Simulation summary

| Compound | Symmetry | Case | Functional | Remark | Result | measured |
|---|---|---|---|---|---|---|
| baddeleyite-type hafnium dioxide | - | -1.5% strain applied along the [010] axis | PBE | - | average electron effective mass 1.77 m0 | - |
| RbPbI2Br | P4/mmm | - | PBEsol | - | average electron effective mass 0.15 m0 | - |
| monoclinic MnTeO₃F | P2₁/c, No. 14 | - | PBE+U | - | mean atomic volume 14 Å³ per atom | - |
| orthorhombic ordered HfTa₀.₅Nb₀.₅C₂ | Imma, No. 74 | Imma chemical order, 46% hetero-pairs | PET-MAD-S 1.6 (machine-learned potential) | - | relative energy E_rel (reference: P2/m ordering) 0.177 meV atom⁻¹ | - |
| trigonal sulphur | P3₂21, No. 154 | - | LDA | - | calculated direct gap Eg,dir 1.935 eV | - |
| trirutile magnesium antimonate | - | - | PBE | - | mean atomic volume 12 Å³ per atom | volume 10.97 Å³/atom (diffraction) |
| BaSnO2S | P4/mmm | - | PBEsol | - | a 4.233 Å; lattice parameter c 4.974 Å; ρ_calc 5.965 g/cm3; average nearest-neighbor distance ⟨dNN⟩ 2.366 Å | - |
| orthorhombic GaMnBa₂O₅ | Ima2, No. 46 | - | r²SCAN | - | max. atomic spin moment ms 3.820 μB | - |
| cubic Co₄NbTi | F4̄3m, No. 216 | under biaxial strain of +3.6% in the (111) plane | PBEsol | - | net magnetic moment μ 0.3 μ_B/atom | - |
| delta-titanium mononitride | - | under biaxial strain of -3% in the (001) plane | MEAM (force field) | without LO-TO splitting | top zone-centre optical mode 555 cm-1 | - |
| orthorhombic Mg₃B₅C | Amm2, No. 38 | - | revPBE | - | density of states within about 0.2 eV of the Fermi energy 0.152 states/eV per atom | - |
| cubic zinc(II) sulfide | - | - | GW (G0W0 from PBE) | - | calculated bandgap 3.1 eV | band gap 3.68 eV (zinc blende, direct, bulk) |
| monoclinic MnLi₃B₂O₆ | P2₁/c, No. 14 | - | PBE+U | - | formation energy -2.5 eV atom⁻¹ | - |
| Bi2ScAlO6 | P4/mmm | at 10 GPa | PBEsol | - | a 5.379 Å; lattice parameter c 3.869 Å; ρ_calc 8.692 g/cm3; average nearest-neighbor distance ⟨dNN⟩ 2.023 Å; average Bi-site bond length (12 nearest neighbors) 2.706 Å | - |
| monoclinic ordered SnS₁.₂₅Se₀.₇₅ | Pm, No. 6 | - | PBE | doubtful: it includes the strain energy of another functional's geometry | formation energy -0.3 eV atom⁻¹ | - |
| monoclinic AlInSc₄N₆ | Cm, No. 8 | - | PBEsol | - | orientationally averaged effective hole mass (harmonic average) 0.608 m0 | - |